DFT results

crystal	symmetry	case	experimental value	functional	remark	volume [Å³/atom]
LuInS3 (lutetium indium sulfide)	Cmc21, No. 36	-	-	rev-vdW-DF2	-	24.9
C13H6F3I2N	P212121, No. 19	pressure: 6 GPa	C13H6F3I2N (P212121) at ambient pressure: volume 13.91 Å³/atom (120 K, diffraction)	HSE06+D3	-	10.8
GeC	P3m1	at 2 GPa	-	GFN1-xTB (tight binding)	-	12.3
PbCu2Se2Te	Imm2, No. 44	-	-	r²SCAN+rVV10	-	25.5
Pb8AgCuAu2Ni4	C2/m, No. 12	pressure: 2 GPa	-	r2SCAN meta-GGA	-	20.7
AuRhS2	P2/c	-	-	vdW-DF3-opt1	-	18.3
L12 GaFe3	-	+0.75% uniaxial strain parallel to [111]	unstrained GaFe3 (Pm-3m): volume 12.45 Å³/atom (diffraction)	optPBE-vdW	-	12.3
intermetallic Ta4Ru2NiAl9	P4mm, No. 99	-1.5% (001) biaxial strain	-	r²SCAN+SOC	-	15.0
Nb3Au	Pm-3n	-0.75% uniaxial strain along [001]	unstrained Nb3Au (Pm-3n): volume 17.56 Å³/atom (diffraction)	r2SCAN meta-GGA	-	17.7
orthorhombic AlAgO2	-	+0.5% (001) biaxial strain	unstrained AlAgO2 (Pna21): volume 12.73 Å³/atom (diffraction)	PET-MAD-S 1.6+D3(BJ) (machine-learned potential)	-	12.7
CsCl-type YZn	-	-	volume 22.90 Å³/atom (diffraction)	DFT (PBEsol)	-	21.8
Sr4BaO5	I4/m	-	-	B1WC	-	17.5
intermetallic Mn4ZrFe5	P4/mmm, No. 123	pressure: 6 GPa	-	r2SCAN meta-GGA	-	12.3
Co6BPb2	P-62m, No. 189	-	-	PET-OMat-S (machine-learned potential)	-	13.6
intermetallic MnPt3Ni4	P4/mmm, No. 123	-0.5% (001) biaxial strain	-	PET-OMat-S (machine-learned potential)	not the ground state	13.0
Ba2Sr2SnS5 (barium strontium tin sulfide)	P1, No. 1	P1 chemical order, 44% hetero-pairs	-	DFT (PBEsol)	-	28.4
intermetallic Ti3Al	P63/mmc, No. 194	+1.2% (10-10) biaxial strain	unstrained Ti3Al (P63/mmc): volume 16.72 Å³/atom (300 K, diffraction)	SevenNet-0 (machine-learned potential)	-	16.7
GaAlNBi	Pmn21, No. 31	+1.2% (010) biaxial strain	-	rev-vdW-DF2	-	20.2
In7NP6	I-4m2, No. 119	-	-	DFT (PBEsol)	-	23.7
intermetallic AgCuBi	I4/mmm, No. 139	-	-	SCAN+rVV10	-	19.6
intermetallic Co2Pt2Cu3	C2/m, No. 12	+0.75% (001) biaxial strain	-	DFT (PBEsol)	-	12.5
MoSrCO2	P4/mmm, No. 123	-	-	PET-OMAD-S (machine-learned potential)	-	12.7
BiPOS2	P4/nmm, No. 129	pressure: 1 GPa	-	r²SCAN+D3(BJ)	-	17.8
intermetallic ZrIrCuAl	F-43m, No. 216	-	-	PET-OMat-S (machine-learned potential)	-	15.8
TiP2O6F2	P-3, No. 147	pressure: 1 GPa	-	r²SCAN+D3(BJ)	-	12.4
Sc3S4 (scandium sulfide)	Cmmm, No. 65	-	-	r²SCAN-L	-	19.8
Al4Au2PtPdSr2	Amm2, No. 38	-	-	DFT (PBEsol)	-	20.4
BiSn2Zn2AsSb2	P1, No. 1	-2.4% uniaxial strain parallel to [001]	-	DFT (PBEsol)	-	29.8
Te2O3F2	P-1	+2.4% uniaxial strain along [100]	-	rev-vdW-DF2	-	14.4
NbHfPt2S8 (niobium hafnium platinum sulfide)	C2/m, No. 12	-	-	r²SCAN+rVV10	-	19.9
ordered Ta0.375Nb0.625N	P3m1, No. 156	-	-	r2SCAN meta-GGA	-	10.8
AgSn	P4mm	-	-	DFT-LDA	-	20.8